compound	symmetry	case	theory	remark	result	lab value
BaLa16As15	Fm-3m	no spin	r2SCAN+rVV10	-	ρ 6.86 g/cm^3; cohesive energy 5.04 eV/atom; DOS at the Fermi level 0.659 per eV per atom	-
MoIrB	Pnma	(101) surface	r2SCAN	-	surface energy per unit area 2.89 J/m²	-
(100) Mn3Pd2 surface	C2/m	-	RPBE	-	E_ad of H using RPBE -0.46 eV	-
Cs3Ga2AlTe6	C2/c	-	r2SCAN+rVV10	-	magnetic moment 0.00 μB per atom	-
KZr2BO2	P-3m1	-	r2SCAN	-	ρ 5.03 g/cm^3; decomposition energy ΔE_d (compound minus competing phases) 138 meV atom⁻¹; cohesive energy 6.05 eV/atom; DOS at the Fermi level 0.16 per eV per atom	-
MgPtGe	P-62m	(30-32) surface	PBEsol	-	surface energy per unit area 1.12 J/m²	-
NaNbSe2	P63/mmc	(0001) surface	r2SCAN+rVV10	-	surface energy per unit area 0.80 J/m²	-
CdTeI6	R3	-	r2SCAN+rVV10	-	shear modulus G 8 GPa; elastic modulus 20 GPa	-
Sr2Pb5Cu2S8	P-1	-	HSE06	-	calculated energy band gap 1.65 eV	-
Fe2O3	C2/m	-	r2SCAN+U+rVV10	-	shear modulus G 60 GPa; elastic modulus 160 GPa	Fe2O3 (R-3c): Young's modulus 228 GPa (298 K); Fe2O3 (α-Al2O3 type (trigonal), R-3c): shear modulus 91.04 GPa (polycrystal, 298 K, resonance)
Cu5CoAs2Se4	P-6m2	-	r2SCAN	-	ρ 5.86 g/cm^3; decomposition energy ΔE_d (compound minus competing phases) 192 meV atom⁻¹; cohesive energy 3.38 eV/atom; DOS at the Fermi level 0.52 per eV per atom	-
AgZn6AlTe2S6	Pmn2_1	-	HSE06	-	calculated energy band gap 2.78 eV	-
ScAlO3	R-3	-	DD-RSH-CAM	-	calculated smallest vertical gap relative to the band gap E_g, both from DD-RSH-CAM 0.12 eV	-
HfPtSn	F-43m	-	r2SCAN	-	calculated energy band gap 1.05 eV	-
Zr15N16	Im-3m	-	r2SCAN	-	formation energy per atom -1.91 eV/atom	-
pyrite-type SnN2	-	-	r2SCAN	-	magnetic moment 0.00 μB per atom	-
Mg3Ti2C	P6_3/mmc	-	r2SCAN	-	magnetic moment 0.00 μB per atom	-
Dy2Au2Sn	P42/mnm	-	r2SCAN	4f moments left out	magnetic moment 0.00 μB per atom	-
KAg3Zn2Cl8	P-43m	-	r2SCAN	-	cell volume per atom 24.2 Å³/atom	-
RuRhSi2	Fm-3m	-	a learned potential, on a structure that the potential relaxed and DFT didn't	-	mean atomic volume of the structure optimised with a machine-learned potential and not with DFT 12.55 Å³/atom; E_f (MLIP energy and geometry, not DFT-relaxed) -0.525 eV/atom; ML-potential decomposition energy (negative if stable, structure relaxed by the potential and not by DFT) 218 meV atom⁻¹	-
monoclinic SrC2	-	-	r2SCAN+rVV10	-	self-trapping energy of the hole polaron 0.50 eV; depth of the hole polaron level 1.22 eV	-
Ca15Ge7Si2O32	P1	-	r2SCAN	-	cell volume per atom 14.3 Å³/atom	-
CuBe2AlTe4	I-42m	-	r2SCAN+rVV10	-	cell volume per atom 24.7 Å³/atom	-
Sc5Pd4Pt5ZnSn4	R3m	-	r2SCAN	-	ρ 10.62 g/cm^3; decomposition energy ΔE_d (compound minus competing phases) 33 meV atom⁻¹; cohesive energy 5.13 eV/atom; DOS at the Fermi level 0.47 per eV per atom	-
CdBeTe2	P-4m2	-	r2SCAN+rVV10	-	cell volume per atom 28.1 Å³/atom	-
PdPtBi2Sb2	P21	(100) surface, slab: large	r2SCAN	-	r2SCAN-calculated hydrogen adsorption energy ΔE_H 0.03 eV; DFT-r2SCAN OOH adsorption energy 3.89 eV; atomic hydrogen adsorption energy minus OOH adsorption energy from the r²SCAN meta-GGA -3.86 eV	-
Ta2C	R-3m	-	r2SCAN	-	cell volume per atom 13.8 Å³/atom	Ta2C (P-3m1): volume 13.77 Å³/atom (293 K, diffraction)
NaSr2LaMg4Be4Al8N16	I-4	no spin	r2SCAN	-	ρ 3.76 g/cm^3; cohesive energy 5.04 eV/atom	-
MgTi3O7	P-1	-	r2SCAN	-	shear modulus G 90 GPa; elastic modulus 232 GPa	-
Mg23OsMo8O48	P1	-	HSE06	-	calculated energy band gap 1.51 eV	-
W3ReSi8	Cmmm	-	r2SCAN	-	formation energy per atom -0.29 eV/atom	-
BaPt8HgSi8	P4/m	He interstitial	r2SCAN	-	binding energy of a single interstitial He atom -0.25 eV; relaxation volume Ω_rel of an interstitial helium atom 2.4 Å^3; M_tot(host cell + one He atom) − M_tot(host cell) 0.00 μ_B	-